First-principles data

[DFT-PBE] cubic TiPbO3 (space group Pm-3m, #221), at the lattice parameters of PbHfO3 (remark: without LO-TO splitting): highest-frequency Γ mode without LO–TO splitting = 384 cm⁻¹; vs expt.: unstrained TiPbO3 (tetragonal, P4mm): highest zone-centre phonon 794 cm⁻¹ (single crystal, A1(LO3) mode, Raman)
[bond-order (force field)] GaAs, +2% (001) biaxial strain, out-of-plane dimension fixed (remark: without LO-TO splitting): highest-frequency Γ mode without LO–TO splitting = 292 cm⁻¹; vs expt.: unstrained GaAs (F-43m): highest zone-centre phonon 267.5 cm⁻¹ (zone-centre TO phonon)
[PET-OMAD-S (machine-learned potential)] orthorhombic MoReTa2P4 (space group Pmm2, #25) (remark: without LO-TO splitting): highest-frequency Γ mode without LO–TO splitting = 425 cm⁻¹
[PET-OMAD-S (machine-learned potential)] cubic GaMo6As (space group Pm-3, #200) (remark: without LO-TO splitting): highest-frequency Γ mode without LO–TO splitting = 280 cm⁻¹